TiCuAl (space group Imma)
functional: MACE-MPA-0 (machine-learned potential)
volume: 14.7 Å³/atom

Ca2NF (space group R-3m)
functional: PBEsol
volume: 15.1 Å³/atom

TiNbRu3Ga (space group Amm2)
functional: HSE06
volume: 14.4 Å³/atom

In2Ge2S7 (space group Fd-3m)
functional: PBEsol
volume: 20.3 Å³/atom

CaAu2GaGe (space group I4mm)
functional: PBEsol
volume: 20.0 Å³/atom

BaSrPdSi (space group R3m)
functional: r2SCAN
volume: 35.7 Å³/atom

ScIrSn (space group F-43m)
functional: LDA
volume: 20.3 Å³/atom

Hf4TaW3Si4 (space group I-42m)
functional: HISS
volume: 16.9 Å³/atom

AlGaSe5 (space group I-4), at 1.5 GPa
functional: MS0
volume: 24.3 Å³/atom

Ru5Rh (space group P-62m)
functional: PBEsol
volume: 13.3 Å³/atom

Rb2SnCl2Br4 (space group C2/m)
functional: PBEsol
volume: 32.0 Å³/atom

Zr4Mo4Al3Ga (space group Amm2)
functional: r2SCAN
volume: 18.1 Å³/atom

GaIn2BP4 (space group Amm2)
functional: HSE06
volume: 20.4 Å³/atom

Nb2GeC MAX phase (space group P63/mmc)
functional: HSE03
volume: 14.2 Å³/atom

BiAsTe (space group C2/m), at 1 GPa
functional: r²SCAN+D4
volume: 30.9 Å³/atom

α-ZrNCl (space group Pmmn)
functional: r²SCAN+D3(BJ)
volume: 19.6 Å³/atom
experiment: ZrNCl (R-3m): volume 17.29 Å³/atom (diffraction)